Simulation summary

DFT-LDA gives the (11-20) surface of Cd2SSe in P3m1 (4.2 Å film) an ionization potential of 6.13 eV.

HSEsol gives a (110)-oriented beta-thorium chloride surface (9.0-Å-thick slab) an ionization potential of 9.14 eV.

r2SCAN meta-GGA gives a (11-20) film of InGaNAs (with a thickness of about 7 Å, orientation given in the ordered crystal's own axes) an ionization potential of 4.77 eV.

DFT (PBEsol) gives a sheet of Sb$_{4}$Se$_{3}$Te$_{3}$ (remark: doubtful) an ionization potential of 5.13 eV.

In the lab, SnSe (orthorhombic (GeS-type, Pnma)) shows an ionisation energy of 4.92 eV ((100) face, XPS secondary cut-off). DFT-LDA predicts that a sheet of orthorhombic stannous selenide in Pnma, No. 62 (1 layer thick) has an ionization potential of 4.57 eV.

DFT-LDA predicts that a sheet of HfPtS$_{2}$Se$_{2}$ in Pm, No. 6 (2-layer-thick film) (remark: doubtful) has an ionization potential of 5.29 eV.

DFT (PBE) gives the (001) surface of ScTaO4 in C2/m (19.5 Å film) an ionization potential of 6.67 eV.

DFT-LDA gives a sheet of chromium thiobromide (CrSBr) in Pmmn, No. 59 (1 layer thick) an ionization potential of 5.83 eV.

DFT (PBE) predicts that a (100)-oriented HfPtGe$_{2}$ surface in Pmn2$_{1}$, No. 31 (3.9-Å-thick slab) has an ionization potential of 4.15 eV.

HSE06 hybrid DFT predicts that the (100) surface of HfSiO4 in P-421m (9.0 Å film) has an ionization potential of 8.57 eV.

DFT (PBE) gives the (100) surface of Pb3CdTe4 in C2/m (7.3 Å film) an ionization potential of 4.16 eV.

DFT (PBE) predicts that the (010) surface of AlH3 in Pnnm (7.3 Å film) (remark: doubtful: the cells may differ in a second way, such as a distortion that only some of them made, so their differences needn't come from the stated change) has an ionization potential of 7.10 eV.

DFT (PBEsol) gives the Se$_{Mo}^{×}$ defect in a sheet of molybdenum(IV) selenide (MoSe$_{2}$) (36-atom supercell) an ionization potential of 5.03 eV.

As measured, ZnO (P63mc) has an ionisation energy of 7.3 eV (n-type, depends on adsorbed gases). HSE06@PBE predicts that a (001)-oriented B1 zinc monoxide surface (4.3-Å-thick slab) has an ionization potential of 6.57 eV.

DFT (PBE) predicts that a (001)-oriented GeSnO$_{4}$ surface in P2$_{1}$/c, No. 14 (10.3-Å-thick slab) has an ionization potential of 7.20 eV.

DFT (PBE) predicts that the (0001) surface of hexagonal La2O3 in P-3m1 (12.4 Å film) has an ionization potential of 5.55 eV.

DFT (PBE) gives the (110) surface of ZrTiO4 in Pmc21 (3.6 Å film) an ionization potential of 7.26 eV.

PBE+D3(BJ) predicts that a sheet of InGaS$_{2}$ in P-3m1, No. 164 (2-layer-thick film) has an ionization potential of 5.88 eV.

DFT (PBEsol) gives a (010)-oriented AgGaSSe surface in Cc, No. 9 (8.2-Å-thick slab) an ionization potential of 5.70 eV.

optB88-vdW gives a sheet of WMoS$_{2}$Se$_{2}$ in Cm, No. 8 (1 layer thick) an ionization potential of 5.68 eV.

HSE06 hybrid DFT predicts that a (11-20)-oriented Mg$_{3}$STe$_{2}$ surface in P-3m1, No. 164 (4.0-Å-thick slab) has an ionization potential of 5.59 eV.

HSE06 hybrid DFT predicts that a (100) film of silicon(IV) oxide (SiO$_{2}$) (thickness ~8 Å, S replacing the outermost O atoms) has an ionization potential of 7.46 eV.

r2SCAN+D3(BJ) predicts that the (11-20) surface of lithium metaantimonate (LiSbO$_{3}$) in R-3, No. 148 (10.4-Å-thick slab) has an ionization potential of 7.64 eV.

PBE+D3(BJ) predicts that a sheet of In$_{3}$Se$_{2}$S in Cm, No. 8 (1 layer thick) has an ionization potential of 6.08 eV.